[DFT (PBEsol)] Au8Al (space group C2/m): volume = 17.0 Å³/atom
[r2SCAN meta-GGA] Co₂IrRuSi₄ (space group Pmmm), at 5 GPa: volume = 11.5 Å³/atom
[DFT (PBEsol)] MgNSn₃ (space group Pm3̄m): volume = 21.5 Å³/atom
[MACE-MPA-0 (machine-learned potential)] foordite Nb₂O₆Sn: volume = 13.7 Å³/atom; vs experimental value: volume = 12.87 Å³/atom (diffraction)